According to r²SCAN, AgAlS2 (silver thioaluminate) (space group P3m1) (-0.75% uniaxial deformation along [0001]) has an average volume per atom of 18.2 A^3/atom. Experimentally, unstrained AgAlS2 (P3m1) has a volume of 18.14 Å³/atom (diffraction). According to r²SCAN, the molybdenum ruthenium nitride MoRuN (space group P4/nmm) (lattice fixed to that of TaRuN) has a density of states within about 0.2 eV of the Fermi energy of 0.840 states/eV per atom, an orientationally averaged unscreened plasma frequency of 5.168 eV, an in-plane Drude plasma frequency of 5.993 eV, a free-carrier plasma energy in the c direction of 2.882 eV, an orientation-averaged ρλ product of 7.621 10⁻¹⁶ Ω m² and an ab-plane ρ × λ of 5.886 10⁻¹⁶ Ω m². At the GGA-PBEsol level, the cesium lanthanum sulfide CsLaS2 (space group R-3m) shows an incompressibility of 41 GPa. At the GGA-PBE level, rock-salt ZrC (space group Fm-3m) shows an average volume per atom of 13.1 A^3/atom. When it is measured, the volume is 12.98 Å³/atom (298 K, diffraction). At the PBE0@PBE level, zinc blende ZnTe shows a calculated E_gap of 2.88 eV. As measured, it has a band gap of 2.25 eV (sphalerite, at Γ). At the PBE+D3(BJ) level, 2H-SnS2 (space group P-3m1) (+1% biaxial strain in the (0001) plane, other dimensions held) shows a mean nearest-neighbor separation of 2.597 Å, a smallest first-neighbour distance of sulfur of 2.597 Å and a maximum distance from S to its first-shell neighbors of 2.597 Å. At the GGA-PBE level, the Ta-W-Nb compound TaWNb2 (space group Fm-3m) (lattice fixed to that of TaWMo2) shows a density of states within about 0.2 eV of the Fermi energy of 0.907 states/eV per atom and a Fermi-surface average of v_F of 6.937 10⁵ m/s. According to GGA-PBEsol, rock salt tin monoarsenide has an incompressibility of 74 GPa. According to GGA-PBEsol, rock salt rubidium bromide (space group Fm-3m) has a VRH shear modulus G of 6.95 GPa, a VRH Young's modulus of 17.89 GPa, an elastic stiffness constant C11 of 33.57 GPa, an elastic stiffness constant C12 of 4.16 GPa and an elastic stiffness constant C44 of 3.99 GPa. Measurements on RbBr (Fm-3m) find a shear modulus of 6.46 GPa (NaCl structure, polycrystal, 298 K, Voigt-Reuss-Hill average of single-crystal constants, from single-crystal elastic constants), a Young's modulus of 17 GPa (polycrystal, 298 K), a C11 of 31.63 GPa (NaCl type, single crystal, 298 K), a C12 of 5 GPa (295 K) and a C44 of 3.8 GPa (cubic, single crystal, 300 K). According to GGA-PBEsol, Pt2In3 (space group P-3m1) has a ρ_0 × λ (∥ c) of 27.41 10⁻¹⁶ Ω m². At the GGA-PBEsol level, GeSi3 (space group P3m1) (-3% biaxial strain in the (0001) plane) shows an elastic stiffness constant C44 of 45.15 GPa, a ΔE vs. the undeformed cell of 26.28 meV/atom, a mean biaxial stress (tension positive) of -7.114 GPa, a Poisson's ratio (Hill) of 0.260, a polycrystalline P-wave velocity of 7.502 km s⁻¹ and a polycrystalline transverse sound velocity of 4.270 km s⁻¹. According to GGA-PBEsol, the Nb-Sn-Pb compound Nb6SnPb (space group Pm-3) (remark: doubtful) has a density of states within about 0.4 eV of the Fermi energy of 1.029 states/eV per atom. At the PET-OMat-S (machine-learned potential) level, the Mo-Ir-Cu compound Mo2IrCu (space group Pmm2) shows an enthalpy of formation of -0.05 eV per atom. According to GGA-PBEsol, TaNbMoC2 (space group R3m) has an incompressibility of 290 GPa. At the GW (G0W0@PBE) level, zinc blende ZnSe (space group F-43m) (-2% uniaxial deformation along [001]) shows a calculated min. direct gap of 2.319 eV. Experiment gives ZnSe (F-43m) a band gap of 2.7 eV (p-type). At the GGA-PBEsol level, WSiAs (space group P4/nmm) (remark: without LO-TO splitting) shows a highest phonon wavenumber at q = 0 (without LO–TO splitting) of 454 cm^-1.